DFT results

## rhombohedral C5Si2TiV2 (space group R3m)
vdW-DF2 results
volume per atom: 12 Å3/atom

## tetragonal GeHfO8Zr2 (space group P-4m2)
DFT (PBEsol) results
calculated band-gap energy: 1.1 eV

## monoclinic Hg2Te3Zn (space group C2), uniaxial [001] strain of +1%
DFT (PBEsol) results
length of lattice vector a: 7.427 Å
unit-cell parameter b: 4.553 Å
unit-cell parameter c: 10.15 Å
crystallographic density D_x: 8.227 g/cm^3
nearest-neighbor distance averaged over all atoms: 2.688 Å
d_min(Hg–first shell): 2.731 Å

## CoCdSi2As2 (space group R3m)
SevenNet-l3i5 (machine-learned potential) results
volume per atom: 18 Å3/atom

## AuCuSn2 (space group P-3m1), -0.75% uniaxial strain along [1-100]
PET-OMAD-S (machine-learned potential) results
volume per atom: 20 Å3/atom

## monoclinic AlGaO3 (space group Cm)
MACE-MPA-0 (machine-learned potential) results
volume per atom: 10 Å3/atom

## rock-salt BaSe (space group Fm-3m), at 2 GPa
AM05 results
volume per atom: 34 Å3/atom
experimental value: BaSe (Fm-3m) at ambient pressure: volume = 35.94 Å³/atom (diffraction)

## monoclinic ordered Sn0.75Ge0.25O (space group Cm)
rev-vdW-DF2 results
remark: doubtful
hole effective mass (harmonic mean over directions): 2.099 m0

## hexagonal MoS4Zr (space group P-6m2), (0001) plane strained biaxially by -2.4%
DFT-LDA results
strain energy per atom: 17.43 meV per atom
half-trace of the in-plane stress tensor (compression negative): -6.240 GPa

## monoclinic ordered In0.5Ga1.5O3 (space group Cm)
DFT (PBEsol) results
unit-cell parameter b: 3.156 Å
crystallographic density D_x: 6.100 g/cm^3
nearest-neighbor distance averaged over all atoms: 1.886 Å
lattice parameter β (conventional cell): 107.7 deg

## cubic Ba2O6PbTi (space group Fm-3m)
DFT (PBEsol) results
G_VRH: 86.33 GPa
Hill Young's modulus E_H: 216.5 GPa
C11: 265.3 GPa
C12: 87.39 GPa
C44: 84.63 GPa

## Sn4AsF4Cl (space group Cm), at 1.5 GPa
rev-vdW-DF2 results
remark: doubtful: the gap is so narrow that the bands may be inverted
hole effective mass (harmonic mean over directions): 0.352 m0

## tetragonal KLaO6Sn2 (space group P4/mmm)
DFT (r2SCAN) results
m_e*: 0.24 m0

## Sb2TiScO6 (space group Pmm2)
DFT (PBE) results
ΔH_f: -2.1 eV per atom

## SSe3SnTi, two-dimensional crystal, uniaxial strain ε_xx = +1%, x ∥ shortest lattice vector
DFT (PBE) results
lowest q = 0 optical phonon frequency ν_opt (minus sign if imaginary): 52.79 cm^-1

## tetragonal AlB3N4 (space group P-4m2)
DFT-LDA results
remark: doubtful
hole effective mass (harmonic mean over directions): 0.887 m0

## BaSrBi2Sb2 (space group Cm)
PET-OMAD-S (machine-learned potential) results
ΔH_f: -0.6 eV per atom

## orthorhombic CaLiN (space group Pnma), (001) plane strained biaxially by -1%
PET-OMat-S (machine-learned potential) results
volume per atom: 14 Å3/atom

## orthorhombic HfPb3S9Zr2 (space group Cmmm)
PET-MAD-S 1.6 (machine-learned potential) results
ΔH_f: -1.2 eV per atom

## C3Si (space group P-4m2)
DFT-LDA results
volume per atom: 8 Å3/atom

## monoclinic CdO3Sn2 (space group C2/m)
DFT (PBE) results
hole effective mass (harmonic mean over directions): 1.836 m0

## cubic AgPb3 (space group Pm-3m)
MACE-MPA-0 (machine-learned potential) results
longitudinal acoustic velocity (polycrystalline average): 2.203 km/s
shear sound speed (polycrystalline): 0.875 km/s
Debye temperature derived from elastic moduli: 96.78 K

## tetragonal CCrMo (space group I-4m2)
DFT (PBE) results
electronic density of states near the Fermi level (within about 0.2 eV): 0.682 states/eV per atom

## trigonal CGeSi2 (space group P3m1)
DFT-LDA results
ΔH_f: 0.4 eV per atom